Calculated properties

OsSe2 (Pnnm, #58), (010) facet, slab thickness = 6.0 Å; SevenNet-l3i5 (machine-learned potential); γ_surf: 0.8 J/m2
CaBe2Ge2 (P4/nmm, #129); DFT (LDA); electronic density of states near the Fermi level (within about 0.2 eV): 0.142 states/eV per atom
ordered Ga0.5Al0.5 (R-3m, #166), Si(Al), 1 of 16 replaced; DFT-PBE (remark: doubtful); electronic density of states near the Fermi level (within about 0.4 eV): 0.392 states/eV per atom
In4AlP2As3 (R3m, #160); DFT-PBE; stiffness matrix element C44: 25.75 GPa; polycrystalline Poisson's ratio ν (Hill average): 0.276; theoretical Vickers hardness (H_v, empirical model): 4.402 GPa; longitudinal sound velocity v_l (polycrystalline): 4.459 km/s; polycrystalline shear wave velocity: 2.479 km/s; θ_D^el: 273.8 K
antiperovskite Ca3SnO (Pm-3m); TPSS; atomic volume: 23 Å^3/atom; vs expt.: volume = 22.59 Å³/atom (diffraction)
MoN (P63/mmc, #194), neutral V(N), Mo-rich case, periodic cell with 32 atoms; DFT-PBE; defect formation enthalpy ΔH_f: 0.4 eV
NbSe2, neutral V(Nb) in a sheet, Se-rich case, periodic cell with 36 atoms; DFT-PBE (remark: doubtful: it includes the strain energy of another functional's geometry); defect formation enthalpy ΔH_f: 2.1 eV
Si3As4 (P-43m, #215); DFT (r2SCAN); atomic volume: 22 Å^3/atom
SbVSe4 (P-6m2), Cl substituting for Se (next to 3 Sb), 6.25% Cl; PBE+D3(BJ); electronic density of states near the Fermi level (within about 0.4 eV): 0.531 states/eV per atom; spin polarization P close to the Fermi level: -10.27 %; total spin moment per cell: 3.793 μB; maximum spin magnetic moment on a single atom: 0.987 μB
ordered TaAs0.5P0.5 (Imm2, #44), (100) facet, slab thickness = 6.7 Å; DFT-PBEsol; mean nearest-neighbour distance: 2.478 Å; film thickness (nucleus to nucleus): 5.363 Å; shortest nearest-neighbor distance: 2.368 Å
Cu2InGaS4 (I-4), neutral In-on-Cu antisite (site 1 of 2), 32-atom cell; DFT-PBE; average displacement of first-nearest-neighbor atoms away from the defect site: 0.267 Å; largest displacement of a host atom: 0.269 Å
InVC2 (P63mc, #186), (10-10) facet, slab thickness = 11.8 Å; PET-OMat-S (machine-learned potential); γ_surf: 1.4 J/m2
fcc In, (110) facet, slab thickness = 9.8 Å; PET-OMAD-S (machine-learned potential); γ_surf: 0.5 J/m2; vs expt.: In (phase not stated): mean surface energy = 0.674 J/m² (high temperature, printed temperature unit doubtful)
BeSnP2, film with its surfaces parallel to the (110) planes, around 10 Å in thickness, indices relative to the ordered structure's axes, outermost P exchanged for As; DFT-PBEsol; ionisation energy: 4.9 eV
rock-salt TaC (Fm-3m, #225), (110) facet, slab thickness = 15.7 Å; DFT (LDA); E_vac − E_F: 4.1 eV; vs expt.: TaC (Fm-3m): work function = 3.8 eV
ordered Mo0.5W0.5Te2 (P-6m2, #187), neutral W(Te) (next to 3 W), 24 atoms per supercell, pure elements as reference; DFT-PBE (remark: doubtful: it includes the strain energy of another functional's geometry); defect formation enthalpy ΔH_f: 4.4 eV